DFT results

With PBEsol, we obtain for CuAgEu2P2 (P-6m2, No. 187) a volume of 19.7 Å³ per atom.
With PBE, we obtain for vacancy-ordered double perovskite PtCs2Br6 a volume of 37.5 Å³ per atom.
Calculations on AgLiH2O2 (Pm) (at 8 GPa) with RPBE yield a volume of 9.7 Å³ per atom.
With PET-OMAD-S+D3(BJ) (machine-learned potential), we obtain for Li2PBiO6 (R3, No. 146) a volume of 9.9 Å³ per atom.
With MACE-MPA-0 (machine-learned potential), we obtain for CoPd (R-3m) (+0.75% biaxial strain in the (10-10) plane) a volume of 13.6 Å³ per atom.
With r2SCAN, we obtain for Pb3HfTi2O9 (Cmmm) (at 4 GPa) a volume of 12.6 Å³ per atom.
With PBE, we obtain for ordered In0.4Ga0.4Al0.2Sb (R3m, No. 160) (under biaxial strain of -0.75% in the (0001) plane) a volume of 32.3 Å³ per atom.
As measured, InN (P63mc) has a volume of 15.39 Å³/atom (diffraction). With r2SCAN, we obtain for hexagonal InN a volume of 15.6 Å³ per atom.
Calculations on ordered In0.25Ga0.5Al0.25P (Pm, No. 6) with PBEsol yield a volume of 21.4 Å³ per atom.
Calculations on SnGe (F-43m) with PBE yield a volume of 30.1 Å³ per atom.
Measurements on MgH2 (P42/mnm) find a volume of 10.27 Å³/atom (diffraction). Calculations on MgH2 (Pnma) with PET-OMat-S (machine-learned potential) yield a volume of 8.3 Å³ per atom.
With PBE, we obtain for Fe4PrSb12 (Im-3, No. 204) a volume of 22.8 Å³ per atom.
With PET-MAD-S 1.6 (machine-learned potential), we obtain for ScYN2 (P3m1, No. 156) (under biaxial strain of +2% in the (0001) plane) a volume of 13.4 Å³ per atom.
With LDA, we obtain for PbSi2Ge3 (I-4m2, No. 119) a volume of 24.0 Å³ per atom.
Calculations on AlIn5As4P2 (Pmm2, No. 25) with SevenNet-l3i5 (machine-learned potential) yield a volume of 27.5 Å³ per atom.
Calculations on Pb2ZrTiO6 (P4mm) with MACE-MPA-0 (machine-learned potential) yield a volume of 14.7 Å³ per atom.
With PET-OMat-S (machine-learned potential), we obtain for CoRuTaTi (P4mm, No. 99) a volume of 14.7 Å³ per atom.
With PET-MAD-S 1.6 (machine-learned potential), we obtain for NiTiSi2 (P4/mmm, No. 123) (+0.8% strain applied along the [001] axis) a volume of 12.5 Å³ per atom.
With rigid-ion Morse (force field), we obtain for Mg3ZnO4 (Cmmm) a volume of 9.4 Å³ per atom.
Calculations on GdPtHgCd (F-43m) (+0.8% uniaxial strain along [111]) with SevenNet-l3i5 (machine-learned potential) yield a volume of 22.2 Å³ per atom.
Calculations on GeSb2S2Te2 (Imm2, No. 44) with r2SCAN yield a volume of 30.5 Å³ per atom.
Calculations on Cu2SiO4 (I-42m) with PBEsol (remark: not the ground state; doubtful) yield a volume of 11.2 Å³ per atom.
Calculations on zinc blende Si0.5Ge0.5 (F-43m, No. 216) with PBEsol yield a volume of 21.9 Å³ per atom.
Calculations on Heusler MnRu2Si (Fm-3m) with PBEsol (remark: not the ground state) yield a volume of 12.5 Å³ per atom.
With PBE, we obtain for ordered Ta0.5Nb0.5Co3 (P4/mmm, No. 123) (under biaxial strain of +1.2% in the (100) plane) a volume of 12.1 Å³ per atom.
With LDA, we obtain for GaIn5P6 (Pm, No. 6) (-1.5% strain applied along the [010] axis) a volume of 23.7 Å³ per atom.
Calculations on Ag2MgSiO4 (I-4, No. 82) with MACE-MPA-0 (machine-learned potential) yield a volume of 13.6 Å³ per atom.
Calculations on V3C2F (P-4m2, No. 115) with PET-OMat-S (machine-learned potential) yield a volume of 11.0 Å³ per atom.
When unstrained Ti2O3 (R-3c) is measured, the volume is 10.44 Å³/atom (diffraction). Calculations on tistarite (Ti2O3) (-1% strain applied along the [11-20] axis) with PBE yield a volume of 10.5 Å³ per atom.
Calculations on Lu2Rb3P3 (R-3m, No. 166) with PBEsol yield a volume of 39.7 Å³ per atom.
With PBEsol, we obtain for InGaZnO4 (R3m) (-1% biaxial strain in the (0001) plane) a volume of 11.5 Å³ per atom.
Calculations on PdNi2 (P-3m1) with PBE yield a volume of 12.6 Å³ per atom.